BSeCl in Amm2, no. 38, uniaxial strain ε = +1% along [010] by r²SCAN+D3(BJ) (remark: without LO-TO splitting) => highest zone-center phonon 990 cm-1
PbSe2 in I4/mcm, -0.75% uniaxial strain along [100] by GFN1-xTB (tight binding) (remark: without LO-TO splitting) => highest zone-center phonon 302 cm-1
ZrTiAu in I4mm, no. 107 by EAM (force field) (remark: doubtful: it relaxed to a cell whose proportions differ from the given one's by over 8%; without LO-TO splitting) => highest zone-center phonon 208 cm-1
BaZrV2O8 in P-3m1, no. 164 by PBEsol (remark: without LO-TO splitting) => highest zone-center phonon 973 cm-1
MoPt2-type VPt2 by HSE06 (remark: without LO-TO splitting) => highest zone-center phonon 239 cm-1
AlInGa2As3Sb in Amm2, no. 38 by LDA (remark: without LO-TO splitting) => highest zone-center phonon 329 cm-1
Ga3AlN3Sb in Cm, no. 8, -1.2% isotropic strain within the (001) plane by PBEsol (remark: without LO-TO splitting) => highest zone-center phonon 603 cm-1
α-As2Te3 in C2/m, no. 12, -2% isotropic strain within the (001) plane by r²SCAN+D3(BJ) (remark: without LO-TO splitting) => highest zone-center phonon 205 cm-1 [experiment: unstrained As2Te3 (alpha, monoclinic, C2/m): highest zone-centre phonon 200 cm⁻¹ (powder, 300 K, Raman spectroscopy)]